BaZnCl4 (Pbcn): calculated and measured properties

Volume: calculated: PBEsol 27.65 Å³/atom; PET-OMat-S+D3(BJ) (machine-learned potential) 28.42 Å³/atom; HSE06 29.16 Å³/atom; r2SCAN+D4 28.27 Å³/atom; r2SCAN 28.68 Å³/atom; r2SCAN+rVV10 27.9 Å³/atom | experiment: 28.37 Å³/atom (diffraction)